First-principles data

PET-OMat-S (machine-learned potential) gives rhombohedral Cd3N2 (space group R-3c, no. 167) a bulk modulus B of 92 GPa.

rSCAN predicts that ScTaO4 (space group Cmmm) (-1% uniaxial strain along [010]) has a strain energy of 1.339 meV atom⁻¹ and an applied uniaxial stress (σ > 0 for tension) of -3.187 GPa.

r2SCAN gives trigonal ordered Sn0.5Ge0.5Pb2 (space group P3m1, no. 156) a mean density of states in a window of roughly ±0.4 eV centred on EF of 0.267 states/eV per atom.

SCAN predicts that cubic TiK2PoO6 (space group Fm-3m, no. 225) (remark: doubtful: the gap is so narrow that the bands may be inverted) has a hole effective mass mh* harmonically averaged over directions of 1.297 m_e.

r2SCAN predicts that cubic MoRb4S4 (space group P-43m, no. 215) has a lowest q = 0 optical phonon frequency ν_opt (minus sign if imaginary) of 36.08 cm-1.

HSE06 gives pyrochlore Sn2Gd2O7 (+3.6% shear strain between [110] and [001]) a maximum local spin moment of 6.844 μB. Measurements on unstrained Sn2Gd2O7 (pyrochlore, Fd-3m) find an ordered moment of 6 μB (for Gd, 0.1 K, powder neutron diffraction).

mBJ gives orthorhombic ZnS (space group Cmcm, no. 63) an electron band mass of 0.60 m_e. Experiment gives ZnS (phase not stated) an electron mass of 0.28 m_e (300 K).

r2SCAN gives orthorhombic ScLaO2Se (space group Cmcm, no. 63) (+1.2% uniaxial strain along [100]) a strain energy of 1.037 meV atom⁻¹ and an applied uniaxial stress (σ > 0 for tension) of 1.652 GPa.